Formula  Space group  Case  Functional  Remark  Mean atomic volume [A^3/atom]  experiment
Cu4ScInAl2S4Se4  C2, no. 5  (100) in-plane biaxial strain of +1%  r2SCAN  -  21.5  -
BaAlSiF  P4/nmm  -  LDA  -  20.6  -
Mn2Ni3AlS8  R-3m  -  HISS  -  17.7  -
Ta6S  P-1  -  HSE06  -  17.5  volume = 17.26 Å³/atom (diffraction)
ZrRuZn5  P4/mmm, no. 123  -  r2SCAN  -  16.7  -
TiNb6Au  Amm2, no. 38  -  r2SCAN  -  17.7  -
Sc3Au2Al2Zn2  Cm  -  vdW-DF3-opt2  -  17.8  -
3C-SiC  F-43m, no. 216  (111) in-plane biaxial strain of +2%  PET-OMAD-S (machine-learned potential)  -  10.7  unstrained SiC (F-43m): volume = 10.35 Å³/atom (diffraction)
Cs2AuCuTe2  C2/m, no. 12  -  PBEsol  -  41.9  -
IrCuZn6  Pmm2, no. 25  -  MACE-MPA-0 (machine-learned potential)  -  13.9  -
CsRbAg2SSe  Amm2  -  PET-MAD-S 1.6+D3(BJ) (machine-learned potential)  -  35.5  -
S  C2/c, no. 15  at 6 GPa  PET-OMAD-S+D3(BJ) (machine-learned potential)  doubtful: it relaxed to a cell whose proportions differ from the given one's by over 8%  18.0  S (Fddd) at ambient pressure: volume = 25.52 Å³/atom (diffraction)
O1-NiO2  P-3m1  +1.5% uniaxial strain along [0001]  optB86b-vdW  doubtful: it relaxed to a cell whose proportions differ from the given one's by over 8%  9.9  -
Ga4P2AsSb  P3m1, no. 156  -  N12  -  22.5  -
Ba2TlSbO6  R-3  -  r2SCAN  -  14.9  -
Ba2PVN4  P4mm  -  MACE-MPA-0 (machine-learned potential)  -  15.3  -